In4NP2Sb (P3m1, no. 156) was studied in LDA, where its calculated band gap Eg equals 0.00 eV.
C16H4Cl4N4 (P-1, no. 2) (pressure: 2 GPa) was studied in HSE06+D3, where its longest center-to-vertex distance in the H coordination polyhedron equals 1.081 Å and its volumetric change equals -12.14 %.
Within PBEsol, Al4Ni3Ru (P4/mmm, no. 123) is found to have an incompressibility of 184 GPa.
In5La4S13 (Pbam, no. 55) was studied in SevenNet-0 (machine-learned potential), where its GH equals 19.24 GPa, its isotropic Young's modulus in the Voigt–Reuss–Hill (VRH) scheme equals 52.07 GPa, its VRH Poisson's ratio equals 0.353, its longitudinal sound velocity vl (polycrystalline) equals 4.188 km/s, its polycrystalline shear wave velocity equals 1.996 km/s and its Debye temperature from elastic wave velocities equals 231.2 K.
Within HSE06, Ni5GaP (P4/mmm) (+1.6% biaxial strain in the (100) plane) is found to have an electronic density of states near the Fermi level (within about 0.2 eV) of 0.102 states/eV per atom, an elastic strain energy of 5.111 meV atom⁻¹ and a ⟨σ∥⟩ (tension positive) of 4.206 GPa.
InNi2Ti2 (P4/mbm, no. 127) was studied in MACE-MPA-0 (machine-learned potential), where its mean atomic volume equals 15.1 A^3/atom.
SnMgAg2S4 (Ama2, no. 40) was studied in SevenNet-l3i5 (machine-learned potential) (remark: without LO-TO splitting), where its highest optical phonon frequency at Γ equals 336 cm^-1.
cubic cesium lead bromide was studied in GW (G0W0 from LDA), where its calculated band gap Eg equals 2.65 eV.
Within r2SCAN+SOC, cubic zirconium nitride is found to have an electronic density of states near the Fermi level (within about 0.4 eV) of 0.306 states/eV per atom.
Within optB86b-vdW, Sn2FeMgO6 (R3, no. 146) is found to have an electronic density of states near the Fermi level (within about 0.2 eV) of 0.510 states/eV per atom, a DOS spin polarization near EF of -97.40 % and a largest local spin magnetic moment μ_spin of 3.590 μ_B.
Ba4PtSeI2 (P2/m) was studied in MACE-MPA-0 (machine-learned potential), where its incompressibility equals 19 GPa.
TlNa2Br3 (Immm, no. 71) was studied in PBEsol (remark: without LO-TO splitting), where its highest optical phonon frequency at Γ equals 154 cm^-1.
In8As7Sb (P-4m2) was studied in PET-OMAD-S (machine-learned potential), where its GH equals 24.50 GPa, its isotropic Young's modulus in the Voigt–Reuss–Hill (VRH) scheme equals 63.31 GPa, its elastic stiffness c11 equals 88.66 GPa, its elastic stiffness c12 equals 23.12 GPa, its elastic stiffness c13 equals 40.22 GPa and its elastic stiffness c33 equals 71.77 GPa.
Cr6Ti2C4AsP3 (Cm, no. 8) was studied in HSE12s, where its calculated band gap Eg equals 0.00 eV.
Sc2Au2Cd3 (C2/m) was studied in LDA (remark: doubtful: it includes the strain energy of another functional's geometry), where its formation enthalpy equals -0.49 eV per atom.
C2Cl3N (Cmc2_1, no. 36) (pressure: 3 GPa) was studied in N12-SX, where its calculated lowest direct band-gap energy E_dir equals 6.032 eV.
Hg3Ir4Si (I4/mmm, no. 139) was studied in r²SCAN, where its incompressibility equals 198 GPa.
Within PBEsol, Cu4Ge2SeSTe4 (Cm) is found to have a formation enthalpy of -0.11 eV per atom.
ordered Ga0.75Al0.25As0.25Sb0.75 (R3m, no. 160) was studied in SevenNet-l3i5 (machine-learned potential), where its GH equals 19.22 GPa, its isotropic Young's modulus in the Voigt–Reuss–Hill (VRH) scheme equals 49.38 GPa, its elastic stiffness c11 equals 64.08 GPa, its elastic stiffness c12 equals 24.49 GPa, its elastic stiffness c13 equals 23.35 GPa and its elastic stiffness c33 equals 73.89 GPa.
Within PET-OMAD-S (machine-learned potential), Ti3VN4 (Cmmm) is found to have a lowest zone-centre optic mode frequency (negative when imaginary) of -95.81 cm^-1.
Within GW (G0W0 from r2SCAN), ZnInI3 (C2/m, no. 12) is found to have a calculated band gap Eg of 4.02 eV.
Within rSCAN, TaBiBa2O6 (Pmm2, no. 25) (uniaxially strained by -3% along [010]) (remark: doubtful) is found to have an electron effective mass of 1.26 m₀.
Within rev-vdW-DF2, SrGaSiH (P3m1) (+2.4% biaxial strain in the (10-10) plane, other dimensions held) is found to have an electron effective mass of 0.26 m₀.
SnSr2Sb2 (Cmc2_1, no. 36) was studied in r²SCAN, where its mean atomic volume equals 34.9 A^3/atom.
ScKSiSe2S2 (P2_1, no. 4) was studied in LDA, where its calculated lowest direct band-gap energy E_dir equals 1.765 eV.
CaAg2 (P6/mmm) was studied in PBEsol+D3(BJ) (remark: doubtful: it relaxed to a cell whose proportions differ from the given one's by over 8%), where its formation enthalpy equals -0.22 eV per atom. Experiment gives CaAg2 (KHg2 type, Imma) a formation enthalpy of -72.31 kJ/mol (solution calorimetry).
PtTiTe4 (P2/m, no. 10) (pressure: 1.5 GPa) was studied in r2SCAN+D3(BJ), where its electronic density of states near the Fermi level (within about 0.2 eV) equals 0.511 states/eV per atom.
Within PBEsol, ordered Al0.5Ga0.5NbO4 (Cm, no. 8) (uniaxially strained by +1% along [001]) is found to have a mean atomic volume of 12.1 A^3/atom.
aluminum diboride (P6/mmm, no. 191) (uniaxial ε_[1-100] = +2%, ε⊥ = 0) was studied in HSE12, where its electronic density of states near the Fermi level (within about 0.2 eV) equals 0.100 states/eV per atom, its elastic strain energy equals 6.415 meV atom⁻¹ and its applied uniaxial stress (σ > 0 for tension) equals 12.27 GPa.
Sb2InSn (Cmmm, no. 65) was studied in r²SCAN, where its mean atomic volume equals 28.6 A^3/atom.
Within r2SCAN50, tungsten(VI) oxide (P6_322, no. 182) is found to have a calculated band gap Eg of 5.34 eV. When WO3 (monoclinic) is measured, the band gap is 2.6 eV (approximate value).
Ga4InN2As3 (R3m, no. 160) (uniaxial ε_[11-20] = +2.4%, ε⊥ = 0) was studied in PBEsol, where its elastic strain energy equals 3.670 meV atom⁻¹ and its applied uniaxial stress (σ > 0 for tension) equals 2.461 GPa.